r²SCAN+rVV10 run on TlZn₂NpBr₈ (R3̄, no. 148) finished: V/N = 31.3 Å^3/atom
r2SCAN run on MgTaPd₆ (P4/mmm, no. 123) finished: V/N = 15.2 Å^3/atom
r²SCAN+rVV10 run on C₁₇H₁₃N₃O₂S (P1̄, no. 2) finished: V/N = 9.7 Å^3/atom
r²SCAN+rVV10 run on C17H13NO2 (P21) finished: V/N = 8.8 Å^3/atom
r²SCAN+U run on KAg₂NpCl₈ (P1̄, no. 2) finished: V/N = 29.7 Å^3/atom
r2SCAN run on ordered Ba₀.₃₇₅Sr₀.₃₇₅Ca₀.₂₅ (Immm, no. 71) finished: V/N = 56.9 Å^3/atom
r2SCAN run on Fe2Pd5Pt2 (C2/m) finished: V/N = 14.6 Å^3/atom
r2SCAN run on YMnPdSi₂ (I4̄m2, no. 119) finished: V/N = 17.0 Å^3/atom
r2SCAN run on Pd₅Bi₂ (C2/m, no. 12) finished: V/N = 18.1 Å^3/atom
r²SCAN+rVV10 run on Cs₂Pb₂NpS₆ (C2/m, no. 12) finished: V/N = 32.4 Å^3/atom
r2SCAN run on Ca₂Al (I4/mmm, no. 139) finished: V/N = 31.2 Å^3/atom
r2SCAN run on Hf2ZrCo9 (R-3m) finished: V/N = 13.2 Å^3/atom
r2SCAN run on Ba₂CaPbF₈ (I4/mmm, no. 139) finished: V/N = 17.5 Å^3/atom
r2SCAN run on Ca₃Ag₆Ga₅ (Pmmn, no. 59) finished: V/N = 20.0 Å^3/atom
r²SCAN+rVV10 run on La₅RhSe₄ (I4/mmm, no. 139) finished: V/N = 27.9 Å^3/atom
r2SCAN run on antiperovskite Mn3IrN (Pm-3m) finished: V/N = 12.1 Å^3/atom [experiment: volume = 11.98 Å³/atom (diffraction)]
r²SCAN+rVV10 run on Pu₃Sb (Pm3̄m, no. 221) finished: V/N = 26.5 Å^3/atom
r²SCAN+rVV10 run on Tl₃USn₂S₆ (C2/m, no. 12) finished: V/N = 26.5 Å^3/atom
r2SCAN run on V2MnIr3 (Cmmm) finished: V/N = 13.7 Å^3/atom
r²SCAN+U run on GaCrTaO₆ (P4₂nm, no. 102) finished: V/N = 10.4 Å^3/atom
r²SCAN+rVV10 run on Rb₃Dy₂YS₆ (C2/m, no. 12) finished: V/N = 26.9 Å^3/atom
r2SCAN run on YCuZn₆ (R3̄m, no. 166) finished: V/N = 16.0 Å^3/atom
r2SCAN run on Pu₆P₅Cl (C2/m, no. 12) finished: V/N = 23.6 Å^3/atom
r2SCAN run on CrAsSe (P2₁3, no. 198) finished: V/N = 19.2 Å^3/atom
r²SCAN+U run on Na3NiSiO4(CO3) (P21/m) finished: V/N = 11.2 Å^3/atom
r2SCAN run on Ti3Fe2Sn3 (P-62m) finished: V/N = 17.2 Å^3/atom
r²SCAN+rVV10 run on C14H18N12O8Zn (P-1) finished: V/N = 9.6 Å^3/atom
r2SCAN run on CaGdNi₂Al₄ (Amm2, no. 38) finished: V/N = 18.2 Å^3/atom
r²SCAN+U run on AgNiF₄ (P2₁/c, no. 14) finished: V/N = 12.6 Å^3/atom
r²SCAN+rVV10 run on Rb₃TaPoSe₃ (R3m, no. 160) finished: V/N = 37.3 Å^3/atom
r2SCAN run on La6Au5Sn (Cmmm) finished: V/N = 27.5 Å^3/atom
r²SCAN+rVV10 run on Ca3Zn2Sb4 (C2/m) finished: V/N = 26.5 Å^3/atom